DFT results

When orthorhombic Li3Sc3Ag3Al2Ga (Imm2, orthorhombic) is calculated with r²SCAN, the volume is 16.7 Å³ per atom.
We ran LDA on cubic TiRuRhMg (F-43m, cubic) (on the lattice of TiRuRhIn) and found that its density of states within about 0.2 eV of the Fermi level is 0.659 states/eV per atom and its mean Fermi velocity is 4.570 10⁵ m/s.
When trigonal ordered Hf0.5Ti1.5Zn (P-3m1, trigonal) (on the lattice of HfTi3Al2) is calculated with PBEsol+SOC, the net magnetic moment is 0.17 μB per atom.
We ran PET-MAD-S 1.6 (machine-learned potential) on trigonal ordered Sn0.125Si0.875 (P3m1, trigonal) (+2.4% biaxial strain in the (0001) plane) and found that its volume is 22.7 Å³ per atom.
When orthorhombic ordered Ta1.5Nb0.5Ru (Amm2, orthorhombic) is calculated with r²SCAN, the mean distance from Nb to its 14 nearest neighbours is 2.966 Å.
Measurements on CaIn2O4 (orthorhombic, Pnma) find a band gap of 3.88 eV (powder, diffuse reflectance). We ran r²SCAN+rVV10 on cubic CaIn2O4 (calcium indium oxide) (Fd-3m, cubic) and found that its calculated smallest direct gap is 2.623 eV.
When trigonal Ta2TiCo9 (P-3m1, trigonal) (+1.5% biaxial strain in the (0001) plane) is calculated with PET-MAD-S 1.6 (machine-learned potential) (remark: without LO-TO splitting), the highest zone-center phonon frequency is 275 cm⁻¹.
We ran r²SCAN on NbVAu2 (P4/mmm) and found that its calculated band gap is 0.00 eV.
In experiments on ZnO2 (Pa-3), the band gap is 4.6 eV (nanostructure, optical absorption). We ran GW (G0W0 from HSE06) on cubic zinc dioxide (remark: doubtful: the k-points may have missed a band edge, or a crossing of bands) and found that its calculated band gap is 5.64 eV.
We ran HSE06 on monoclinic ScSb2S4Br (C2/m, monoclinic) and found that its volume is 25.2 Å³ per atom.
When monoclinic Rb2CaThO4 (P2/m, monoclinic) is calculated with r²SCAN+rVV10, the mean electron effective mass is 0.66 electron masses.
We ran SevenNet-0 (machine-learned potential) on monoclinic GaAlSe3 (Cc, monoclinic) and found that its volume is 26.1 Å³ per atom.